First-principles data

PBE+D3(BJ) gives a sheet of Bi2Sb4Te9 (C2/m) (2 layers) a calculated bandgap energy of 0.5 eV. In the lab, ZrSSe (P-3m1) shows a band gap of 1.46 eV (single crystal, n-type, approximate). LDA predicts that ZrSSe (C2/m) has a calculated bandgap energy of 0.5 eV. rev-vdW-DF2 predicts that the (010) surface of Nb2AsP (Imm2) (3.4 Å film) (remark: doubtful: the gap is so narrow that the bands may be crossed or inverted) has a calculated bandgap energy of 0.1 eV. HSE06 gives ordered InAs0.25Sb0.75 (No. 215) a calculated bandgap energy of 0.2 eV. GW (G0W0 from LDA) gives ordered WTe0.5Se1.5 (No. 156) (remark: doubtful) a calculated bandgap energy of 1.0 eV. As measured, Si3N4 (cubic spinel, Fd-3m) has a band gap of 4.8 eV (powder, soft X-ray absorption and emission spectroscopy). HSE06@PBE gives willemite-II Si3N4 (I-43d) a calculated bandgap energy of 5.5 eV. LDA predicts that the L10 NiCu(110) surface (No. 123) (7.1 Å film) has a calculated bandgap energy of 0.0 eV. LDA predicts that WSeTe (No. 6) has a calculated bandgap energy of 0.8 eV. HSE06 gives the BeZn2SSe2(11-20) surface (No. 156) (3.8 Å film) a calculated bandgap energy of 4.2 eV. When BiTeI (trigonal layered ambient-pressure phase, P3m1) is measured, the band gap is 0.38 eV. HSE06@PBE predicts that a sheet of BiTeI (P3m1) (1 layer) has a calculated bandgap energy of 2.1 eV. LDA gives the ordered Sn0.5Si0.5O2(100) surface (No. 113) (6.7 Å film) a calculated bandgap energy of 2.0 eV. HSE06@PBE gives the (100) surface of Ba2CaB2O6 (C2/m) (12.6 Å film) a calculated bandgap energy of 4.5 eV.